Simulation summary

r²SCAN run on orthorhombic Al2NP (space group Ima2) finished: theoretical electronic band gap = 0.00 eV
PBE+U run on TiZr2SiO8 (space group Cmm2) (remark: without LO-TO splitting) finished: ω_max(Γ) = 789 cm^-1
WC run on cubic barium metatitanate, (001) in-plane biaxial strain of -2% finished: mean atomic volume = 12.3 Å³ per atom [measured: unstrained BaTiO3 (Pm-3m): volume 13.14 Å³/atom (298 K, diffraction)]
LDA (VWN) run on PbSnSe3, freestanding sheet, +2.4% in-plane uniaxial strain perpendicular to the shortest lattice vector finished: DOS within ~0.2 eV of E_F = 0.381 states/eV per atom